{"compound": "EuAuHg2In3", "space_group": "#59", "method": "PBE+U", "volume [Å³ per atom]": 26.0}
{"compound": "PdSe", "space_group": "#84", "system": "-1.5% biaxial strain in the (001) plane", "method": "DFT (PBE)", "volume [Å³ per atom]": 20.2, "experiment": "unstrained PdSe (P42/mbc): volume 19.50 Å³/atom (153 K, diffraction)"}
{"compound": "PbAl2HfO6", "space_group": "#121", "system": "at 20 GPa", "method": "PET-MAD-S 1.6 (machine-learned potential)", "volume [Å³ per atom]": 9.5}
{"compound": "LuGaYN3", "space_group": "#44", "system": "at 9 GPa", "method": "PET-OMat-S (machine-learned potential)", "volume [Å³ per atom]": 12.2}
{"compound": "Mn2RuO4", "space_group": "#64", "method": "PBE+U", "volume [Å³ per atom]": 11.7}
{"compound": "CuC2N2Te2", "space_group": "#12", "method": "PBE+D3(BJ)", "volume [Å³ per atom]": 20.1}
{"compound": "TaWMo2Si8", "space_group": "#35", "system": "at 3 GPa", "method": "SevenNet-l3i5 (machine-learned potential)", "volume [Å³ per atom]": 13.7}
{"compound": "Ta2SiGe", "space_group": "#47", "method": "DFT (PBE)", "volume [Å³ per atom]": 16.5}
{"compound": "trigonal Se", "space_group": "P3221", "method": "PBE+D3(BJ)", "volume [Å³ per atom]": 24.2, "experiment": "volume 26.10 Å³/atom (diffraction)"}
{"compound": "Cu2SbBr", "space_group": "#156", "system": "at 1 GPa", "method": "PBE+D3(BJ)", "volume [Å³ per atom]": 22.7}
{"compound": "Mn2GaP3", "space_group": "#187", "system": "at 9 GPa", "method": "PET-OMat-S (machine-learned potential)", "volume [Å³ per atom]": 13.2}
{"compound": "Sn2SeTe", "space_group": "R-3m", "method": "DFT (PBEsol)", "volume [Å³ per atom]": 28.6}
{"compound": "SiGe", "space_group": "#9", "method": "Tersoff (force field)", "volume [Å³ per atom]": 21.3}
{"compound": "Ge2ZrTiO8", "space_group": "#111", "method": "DFT (PBE)", "volume [Å³ per atom]": 10.6}
{"compound": "PtNi7Ge7Si", "space_group": "#8", "method": "r2SCAN meta-GGA", "volume [Å³ per atom]": 13.5}
{"compound": "TaNbN2", "space_group": "#6", "system": "+2% uniaxial strain along [100]", "method": "PET-OMat-S (machine-learned potential)", "volume [Å³ per atom]": 11.8}